First-principles data

DFT (PBE) predicts that monoclinic Hf₃Si₃As₈ [C2] (remark: doubtful: it includes the strain energy of another functional's geometry) has an energy of formation of -0.2 eV per atom.
When YCl3 (C2/m) is measured, the formation enthalpy is -1006 kJ/mol (298 K, solution calorimetry in 4 N HX). rSCAN predicts that hexagonal YCl₃ [P6₃/m] (remark: doubtful: it includes the strain energy of another functional's geometry) has an energy of formation of -2.6 eV per atom.
DFT (PBEsol) gives Pr2SnPb2 [P4/mbm] an energy of formation of -0.4 eV per atom.
DFT (PBEsol) gives an isolated sheet of GeSc₂SeTe₃ an energy of formation of -1.0 eV per atom.
PET-OMat-S (machine-learned potential) gives monoclinic CoFe [C2/m] an energy of formation of 0.0 eV per atom.
vdW-DF-C09 predicts that Rb2SnF6 [P-3m1] (remark: doubtful: it includes the strain energy of another functional's geometry) has an energy of formation of -2.9 eV per atom.
DFT (PBE) predicts that tetragonal Ba₂ScTaO₆ [P4/mmm] (remark: doubtful: it includes the strain energy of another functional's geometry) has an energy of formation of -3.1 eV per atom.
DFT (PBEsol) predicts that hexagonal HfNb₃N₄ [P6̄m2] has an energy of formation of -1.5 eV per atom.
SevenNet-0 (machine-learned potential) predicts that Pb3Ru2O7 [I4/mmm] has an energy of formation of -1.0 eV per atom.
WC predicts that rhombohedral Cd₂Zn₂S₃Se [R3m] (remark: doubtful: it includes the strain energy of another functional's geometry) has an energy of formation of -0.6 eV per atom.
MACE-MPA-0 (machine-learned potential) gives thortveitite-type In₂Si₂O₇ an energy of formation of -2.4 eV per atom.
MACE-MPA-0 (machine-learned potential) gives ScGaO3 [P63/mmc] an energy of formation of -2.8 eV per atom.